First-principles data

We ran r²SCAN+U on Sr4Ca4Co7FeO24 [Cm, #8] and found that its minimum Co–O interatomic distance is 1.78 Å, its minimum Fe–O interatomic distance is 1.85 Å, its minimum Ca–O interatomic distance is 2.43 Å and its minimum Sr–O interatomic distance is 2.44 Å.

When Ti3ZnO [Cmcm, #63] is calculated with DFT (r2SCAN), the imaginary part of the interband dielectric function at 3 eV is 14 and the imaginary part of the interband dielectric function at 5 eV is 6.9.

When InHf4N3 [P63/mmc, #194] is calculated with DFT (r2SCAN), the Bader partial charge averaged over In sites is -0.83 e, the Bader partial charge averaged over Hf sites is 1.71 e and the Bader partial charge averaged over N sites is -2.00 e.

We ran DFT (r2SCAN) on Ca2RhAu3Ge4 [P-4m2, #115] and found that its unscreened Drude ħω_p is 4.87 eV, its lowest principal unscreened plasma frequency is 3.74 eV, its ħω of the lowest plasmon is 13.54 eV, its −ε_1/ε_2 at 633 nm is 0.66, its opaque-surface solar absorptance α_sol is 36 % and its daylight transmittance of a 10 nm film is 42 %.

We ran DFT (r2SCAN) on Fe2Co2Ni5 [C2/m, #12] and found that its maximum ρλ over the transport axes is 10.6 ×10⁻¹⁶ Ω m² and its transport spin polarization is 82 %.

When Mn4Si5O15 [P-1, #2] is calculated with r²SCAN+U, the minimum Si–O interatomic distance is 1.58 Å and the minimum Mn–O interatomic distance is 1.82 Å.

We ran DFT (r2SCAN) on HfCuAl [P-62m, #189] and found that its bulk modulus B_0 is 142 GPa.

We ran r²SCAN+rVV10 on C12H17FN2O3 [P-1, #2] and found that its elastic stiffness constant C45 is -2.0 GPa, its elastic stiffness constant C46 is 0.0 GPa and its elastic stiffness constant C56 is 1.6 GPa.

In the lab, LaCrSb3 (Pbcm) shows a bulk modulus of 79.8 GPa (orthorhombic Pbcm, 300 K, synchrotron powder XRD in diamond anvil cell). When lanthanum chromium triantimonide [Pbcm, #57] is calculated with r²SCAN+rVV10, the bulk modulus B_0 is 67 GPa.

When BaZnGa2Ge [Imm2, #44] is calculated with DFT (r2SCAN), the unscreened Drude ħω_p is 3.49 eV, the lowest principal unscreened plasma frequency is 2.71 eV, the ħω of the lowest plasmon is 12.35 eV, the opaque-surface solar absorptance α_sol is 42 %, the daylight transmittance of a 10 nm film is 17 % and the spectral width of the indefinite-permittivity range is 0.00 eV.

When U3Ni4P4 [Immm, #71] is calculated with DFT (r2SCAN), the size of the spin moment per uranium atom with spin-orbit interaction included is 1.99 Bohr magnetons.

When La3Pt4In4 [Immm, #71] is calculated with DFT (r2SCAN), the absorption cross section per particle volume (C_abs/V) for a small sphere immersed in water, 400 to 700 nm is 16 μm²/μm³ and the absorption cross section per particle volume (C_abs/V) for a small sphere immersed in water, 700 to 1350 nm is 6.4 μm²/μm³.

When La2Ni2Cu3 [C2/m, #12] is calculated with DFT (r2SCAN), the plasma frequency is 3.15 eV, the Fermi-surface rms average of v_F is 4.26 ×10⁵ m/s, the ρλ is 22.4 ×10⁻¹⁶ Ω m², the smallest intraband plasma frequency is 2.11 eV, the maximum Drude plasma frequency is 3.81 eV and the ρλ product along the best axis is 16.3 ×10⁻¹⁶ Ω m².

We ran DFT (r2SCAN) on CoPtP [F-43m, #216] and found that its density of states at the Fermi level is 0.33 per eV per atom.

We ran DFT (r2SCAN) on Hf3C2N [P-3m1, #164] and found that its principal component of the electric field gradient at the carbon site is 0.29 ×10²¹ V/m², its quadrupole asymmetry parameter for carbon is 0.00, its principal component of the electric field gradient at the nitrogen site is -0.80 ×10²¹ V/m², its quadrupole asymmetry parameter for nitrogen is 0.00, its magnitude of C_Q(N) is 0.395 MHz and its highest N NQR frequency is 0.296 MHz.

We ran r²SCAN+rVV10 on CsUTiTe5 [Pmma] and found that its size of the spin moment per uranium atom with spin-orbit interaction included is 2.07 Bohr magnetons and its size of the spin moment per titanium atom with spin-orbit interaction included is 0.29 Bohr magnetons.

When Sr2Ni5Sn4 [C2/m, #12] is calculated with DFT (r2SCAN), the imaginary part of the interband dielectric function at 3 eV is 8.3 and the imaginary part of the interband dielectric function at 5 eV is 7.3.

When C7H10N2O5 [P21] is calculated with r²SCAN+rVV10, the density-of-states mass of conduction electrons is 13 mₑ, the effective density of states in the conduction band at 300 K is 1.2e+21 cm^-3, the energy separation between the two lowest conduction bands is 0.00 eV, the hole effective mass is 5.1 mₑ, the m_h* (DOS) is 5.3 mₑ and the effective density of states for holes at T = 300 K is 3e+20 cm^-3.

We ran DFT (r2SCAN) on Fe5CoRh2 [I4/mmm, #139] and found that its maximum ρλ over the transport axes is 20.4 ×10⁻¹⁶ Ω m² and its transport spin polarization is 77 %.

When ScGa2Al3 [C2/c] is calculated with DFT (r2SCAN), the real part of the dielectric function at 633 nm is -14 and the imaginary part of the dielectric constant at a wavelength of 633 nm is 39.

We ran DFT (r2SCAN) on CaIr2Al2 [P4/nmm, #129] and found that its average interband contribution to Im(ε) in the 800–2500 nm range is 34.

We ran DFT (r2SCAN) on Sc5CS5 [C2/m] and found that its shear modulus G is 69.2 GPa, its Young modulus is 168 GPa, its ν is 0.21, its density is 3.31 g/cm^3, its bulk modulus of elasticity is 97.6 GPa and its A_U is 0.23.

When Sr2PdHfO6 [P21/c] is calculated with DFT (r2SCAN), the elastic stiffness constant C44 is 75.0 GPa, the elastic stiffness constant C55 is 77.0 GPa, the elastic stiffness constant C66 is 101 GPa, the elastic stiffness constant C15 is -5.5 GPa, the elastic stiffness constant C25 is -3.4 GPa and the elastic stiffness constant C35 is 8.7 GPa.

We ran DFT (r2SCAN) on Cu2PdCl4 [I4/m] and found that its E_g (r2SCAN, no SOC) is 0.72 eV.